Computed values

## Li₂BiGaO₄ (space group P3̄m1)
DFT-PBEsol results
volume: 13.6 Å³ per atom

## InGaAsSb (space group Pmm2)
DFT-PBEsol results
volume: 28.4 Å³ per atom

## Hf₃SnO₈ (space group Amm2)
DFT (r2SCAN) results
electron effective mass: 0.55 electron masses

## Bi4AsO4Br (space group C2/m)
SevenNet-l3i5 (machine-learned potential) results
formation energy: -0.90 eV per atom

## Pt₇NiGe₂Si₆ (space group Pm)
PW91 results
density of states within about 0.4 eV of the Fermi level: 0.263 states/eV per atom

## Hg4S2SeTe (space group P1), P1 order with 58% unlike pairs
PBE+D3 results
remark: doubtful: it includes the strain energy of another functional's geometry
formation energy: -0.19 eV per atom

## ordered TaAs₀.₅P₀.₅ (space group Imm2), (001)-plane biaxial strain: -3%
DFT (r2SCAN) results
longest distance from As to its first shell of neighbours: 2.601 Å
strain normal to the (001) plane: 3.088 %

## CdSb₂ (space group Pna2₁)
HSE06@PBE results
calculated band gap: 0.98 eV

## tetragonal BaTiO3 (space group P4mm), -2% uniaxial strain along [001]
DFT-PBE results
mean transverse strain: 0.433 %

## CoPt₃Ge₄ (space group Pm), (001)-plane biaxial strain: +2.25%, cell clamped out of plane
DFT-PBE results
density of states within about 0.2 eV of the Fermi level: 0.393 states/eV per atom
energy relative to the unstrained cell: 15.84 meV/atom
mean in-plane stress, positive in tension: 6.857 GPa

## ZnSiN₂ (space group P3m1), at 3 GPa
MACE-MPA-0 (machine-learned potential) results
volume: 10.7 Å³ per atom

## rock salt CsI, (001)-plane biaxial strain: -1.5%
PET-MAD-S 1.6 (machine-learned potential) results
remark: without LO-TO splitting
highest zone-center phonon: 69 cm⁻¹
lab value: unstrained CsI (Pm-3m): highest zone-centre phonon = 63.7 cm⁻¹ (give or take 1.7)

## Li₂SrMgP₂O₈ (space group P3̄)
SevenNet-0 (machine-learned potential) results
lowest optical phonon at the zone centre (negative if imaginary): 76.76 cm⁻¹

## ordered In₀.₅Ga₀.₅O (space group R3m)
HSE06@PBE results
calculated band gap: 0.58 eV

## vacancy-ordered double perovskite Cs₂SnCl₆
DFT-PBEsol results
volume: 30.8 Å³ per atom
lab value: volume = 30.77 Å³/atom (diffraction)

## Mn2ZnCuIn8 (space group P422)
DFT-PBEsol results
density of states within about 0.4 eV of the Fermi level: 0.570 states/eV per atom
spin polarisation near the Fermi level: -1.44 %
largest spin moment on one atom: 3.164 μB

## austenite (Fe)
EAM (force field) results
remark: not the ground state
volume: 12.2 Å³ per atom
lab value: volume = 11.89 Å³/atom (diffraction)

## 1T-TiSe₂ (space group P3̄m1), at 2 GPa
PBE+D3(BJ) results
lattice constant a: 3.446 Å
lattice constant c: 5.744 Å
density: 5.786 g/cm³
mean distance to the nearest neighbour: 2.528 Å
shortest distance from Ti to another atom: 2.528 Å
lab value: TiSe2 (C6 (CdI2 type), P-3m1) at ambient pressure: a = 3.537, c = 6 Å (298 K); TiSe2 (hexagonal, P-3m1) at ambient pressure: density = 5.26 g/cm³

## NaAlSiO4 (space group P63)
DFT-PBE results
density: 2.329 g/cm³
mean distance to the nearest neighbour: 1.762 Å
lattice constant a: 5.124 Å
lattice constant c: 8.911 Å
mean distance from the Na site to its 9 nearest neighbours: 2.856 Å
lab value: NaAlSiO4 (nephelite, P63): density = 2.61 g/cm³ (specific gravity)

## hexagonal YAlO₃
DFT-PBEsol results
volume: 11.7 Å³ per atom
lab value: volume = 12.34 Å³/atom (diffraction)

## La₂GaAlSe₆ (space group P4/mmm)
DFT-PBEsol results
density: 5.966 g/cm³
mean distance to the nearest neighbour: 2.641 Å
lattice constant a: 4.896 Å
lattice constant c: 9.849 Å
mean distance from the Se site to its 2 nearest neighbours: 2.453 Å

## Zn3S2Se (space group P3m1), at 6 GPa
DFT-PBEsol results
change in volume: -6.730 %

## Ba₂TiPbO₆ (space group P4/mmm)
DFT-PBEsol results
density of states within about 0.2 eV of the Fermi level: 0.040 states/eV per atom

## ceria (CeO₂) (space group Fm3̄m), -2% uniaxial deformation along [110]
PBE+D3(BJ) results
calculated band gap: 1.90 eV
lab value: unstrained CeO2 (fluorite, Fm-3m): band gap = 3.23 eV (diffuse reflectance)

## w-BN (space group P63mc), +1.6% biaxial strain in the (11-20) plane, other dimensions held
vdW-DF-cx results
hole mass (harmonic mean over directions): 0.690 m_e
energy relative to the unstrained cell: 9.870 meV/atom
mean in-plane stress, positive in tension: 16.01 GPa

## AgMnF₃ (space group R3̄)
PBE+U results
magnetic moment: 0.00 μB per atom

## BaSrHf₂O₆ (space group P4/mmm)
DFT-PBE results
volume: 14.7 Å³ per atom

## hcp Ir, at 5 GPa
PET-OMat-S (machine-learned potential) results
lowest optical phonon at the zone centre (negative if imaginary): 117.0 cm⁻¹

## RbTiSSe (space group Pmm2)
hybrid DFT (HSE06) results
magnetic moment: 0.25 μB per atom

## ordered PdGe₀.₅Si₀.₅ (space group Pmn2₁), (001)-plane biaxial strain: +1.5%
DFT (r2SCAN) results
longest distance from Ge to its first shell of neighbours: 2.925 Å
strain normal to the (001) plane: -1.453 %

## alpha-Ga, at 2 GPa
DFT-PBE results
volume: 19.5 Å³ per atom
lab value: Ga (Cmce) at ambient pressure: volume = 19.47 Å³/atom (diffraction)

## A15 Cr₃Pt (space group Pm3̄n), starting from the P42/mmc structure
vdW-DF-C09 results
remark: doubtful: it includes the strain energy of another functional's geometry
energy relative to the P63/mmc structure: -12.05 meV/atom